Simulation summary

Within DFT-PBE, the V_Co⁰ defect in rutile cobalt(II) fluoride (24-site supercell, μ_Co at the Co-rich limit) (remark: doubtful: it includes the strain energy of another functional's geometry) is found to have an E_f of 1.5 eV.
Within DFT-PBEsol, the (111) face of cubic copper (Cu) in No. 225 (10.3 Å thick film) is found to have a N(E) within ~0.2 eV of EF of 0.314 states/eV per atom.
Within DFT-PBE, tetragonal Li2ClBr in No. 123 is found to have an average volume per atom of 19 Å^3/atom.
Within DFT-PBEsol, Rb substituting for Ba in cubic BaSnO3 in Pm-3m (1 in 7) is found to have an energy of substitution of 4.5 eV.
Within rev-vdW-DF2, a sheet of orthorhombic GeS in Pnma (1 layer) is found to have a cleaving energy of 0.5 J m-2.
Within DFT-HSE06, the Si_B defect in cubic boron antimonide (BSb) in No. 216 (1 out of 16) (remark: doubtful) is found to have a total spin moment per cell of 0.250 μB and a maximum spin magnetic moment on a single atom of 0.009 μB.
Within PET-OMat-S (machine-learned potential), NaPd3 in I4/mmm is found to have an average volume per atom of 16 Å^3/atom.
Experimentally, Ga0.5In0.5As (alloy) has a band gap of 0.8 eV (polycrystal, 100 K, direct, n = 5e16 to 2.5e18 cm-3, photoconductivity). Within HSEsol, the (11-20) surface of CuPt-ordered InGaAs2 in R3m (8.3 Å film) is found to have a calculated electronic band gap of 1.7 eV.
Within SevenNet-0 (machine-learned potential), triclinic TiHfTaNbO8 in No. 2 is found to have an average volume per atom of 12 Å^3/atom.
Within DFT-PBE, trigonal hafnium diboride (HfB2) in No. 164 is found to have a N(E) within ~0.4 eV of EF of 0.085 states/eV per atom.
Na4Li2MnBrCl7 in P42/mmc (middle pair) was studied in DFT-PBE, where its d_min(Br–Br) equals 5.546 angstrom.
A sheet of BiSb5Te9 in Cm (1 layer) was studied in PBE+D3(BJ), where its CBM effective mass equals 0.10 m_e.
In the lab, Fe (Im-3m) shows a volume of 11.84 Å³/atom (diffraction). Within MEAM (force field), α-iron is found to have an average volume per atom of 12 Å^3/atom.
the delafossite CuRhO2(10-10) surface (4.5 Å thick film) was studied in DFT-PBEsol (remark: doubtful: it includes the strain energy of another functional's geometry), where its surface energy equals 1.1 J m-2.
In experiments on Sb2Se3 (orthorhombic, Pbnm setting, Pnma), the ionisation energy is 5.13 eV ((100) face, XPS valence band edge and secondary electron cut-off). Within DFT (LDA), a sheet of Sb2Se3 in Pnma (2 layers) is found to have a VBM depth below vacuum of 5.2 eV.
The Lu_i⁰ defect in monoclinic LuScSi2O7 in No. 5 (33-atom supercell, elemental reference states) was studied in DFT-PBE, where its E_f equals 3.8 eV.